DFT results

- In5PAs2Sb2 in C2/m, +2.25% shear strain between [001] and [010]: hybrid DFT (HSE06) calculated energy band gap 0.00 eV
- RuPdNi2Ge2 in P4mm: HSE03 calculated energy band gap 0.00 eV
- zinc-blende GaAs in F$\bar{4}$3m, +3.6% [111] uniaxial strain: N12-SX calculated minimum direct band gap 1.086 eV, strain energy 15.53 meV per atom, uniaxial stress (+ tensile, − compressive) 5.781 GPa [measured: unstrained GaAs (F-43m): band gap = 1.43 eV (bulk)]
- PbHg3S2Te2 in R3m: vdW-DF2 atomic volume 37.3 Å³ per atom
- MgAg2Al2 in C2/m: DFT (PBEsol) (remark: without LO-TO splitting) top zone-centre optical mode 341 cm^-1
- MAX-phase Ti$_{2}$CGe, ε$_{biax}$ = +1.5% in the (10$\bar{1}$0) plane, all other strains zero: DFT (PBEsol) density of states N(E) averaged over approximately E$_{F}$ ± 0.2 eV 0.413 states/eV per atom, strain energy 7.310 meV per atom, mean in-plane stress (negative in compression) 5.727 GPa
- rhombohedral CuBa$_{2}$O$_{2}$F in R$\bar{3}$m: PET-OMAD-S (machine-learned potential) Voigt–Reuss–Hill shear modulus 14.92 GPa, VRH Young's modulus 40.82 GPa, elastic stiffness c11 83.85 GPa, elastic stiffness c12 52.94 GPa, elastic stiffness c13 35.41 GPa, elastic stiffness c33 62.78 GPa
- c-Hf$_{3}$N$_{4}$: DFT (PBEsol) atomic volume 10.5 Å³ per atom [measured: volume = 10.75 Å³/atom (diffraction)]
- Au2GaAlO4 in Pnnm: DFT (PBEsol) elastic Debye temperature θ$_{D}$ 382.4 K
- TiAl3-type Ga$_{3}$Nb, +1.6% strain along the [001] axis, no transverse cell relaxation: hybrid DFT (HSE06) density of states N(E) averaged over approximately E$_{F}$ ± 0.2 eV 0.103 states/eV per atom, strain energy 3.458 meV per atom, uniaxial stress (+ tensile, − compressive) 4.332 GPa
- Cd3ZnS3Te in Pm: DD-r2SCANH calculated minimum direct band gap 2.189 eV
- monoclinic CaClI in C2/m, pressure: 2 GPa: rVV10 atomic volume 31.2 Å³ per atom
- tetragonal Al$_{4}$NSb$_{3}$ in I$\bar{4}$2m, +4.5% strain along the [110] axis, no transverse cell relaxation: DFT (r2SCAN) strain energy 18.71 meV per atom, uniaxial stress (+ tensile, − compressive) 5.556 GPa
- rhombohedral Zn$_{3}$Cd$_{2}$S$_{4}$Te in R3m: DFT (PBEsol) (remark: without LO-TO splitting) top zone-centre optical mode 328 cm^-1
- SrAg2Se2 in I4/mmm: DFT (PBEsol) (remark: doubtful) one-third of the trace of the high-frequency dielectric tensor 11.37, static refractive index n(0) averaged over directions 3.372
- TaN in P-62m, at 4 GPa: HISS density of states N(E) averaged over approximately E$_{F}$ ± 0.2 eV 0.058 states/eV per atom
- tetragonal PdTi$_{2}$ZrO in I4/mcm: LAK (remark: doubtful: it includes the strain energy of another functional's geometry) formation enthalpy -1.35 eV per atom
- tetragonal VInO$_{4}$ in I4$_{1}$/amd: DD-r2SCANH calculated energy band gap 5.03 eV
- trigonal ZrNbCSn in P$\bar{3}$m1: r2SCAN+D3(BJ)-ATM atomic volume 16.8 Å³ per atom
- orthorhombic Ag$_{3}$Ba$_{2}$P in Pmm2: DFT (r2SCAN) D$_{calc}$ 6.179 g/cc, average nearest-neighbour interatomic distance 2.890 Å, a-axis length 4.530 Å, lattice parameter b 4.536 Å, length of lattice vector c 8.229 Å, average distance from the Ag site to its first coordination shell 2.685 Å
- PbVO2H in P4/mmm: AM05 (remark: not the ground state) density of states N(E) averaged over approximately E$_{F}$ ± 0.2 eV 0.537 states/eV per atom, spin polarization near E$_{F}$ 6.19 %, highest spin magnetic moment among all atomic sites 0.859 Bohr magnetons
- monoclinic Zn$_{4}$Ca$_{3}$BaGe$_{4}$ in C2/m, -0.8% [001] uniaxial strain: DFT (r2SCAN) a-axis length 18.89 Å, lattice parameter b 4.311 Å, length of lattice vector c 7.391 Å, D$_{calc}$ 4.852 g/cc, average nearest-neighbour interatomic distance 2.720 Å, d$_{min}$(Ca–first shell) 3.158 Å
- rhombohedral In$_{2}$TeS in R3m: DFT (r2SCAN) formation enthalpy -0.44 eV per atom
- Cs3K2AuSb2 in R-3m: PET-MAD-S 1.6+D3(BJ) (machine-learned potential) (remark: without LO-TO splitting) top zone-centre optical mode 169 cm^-1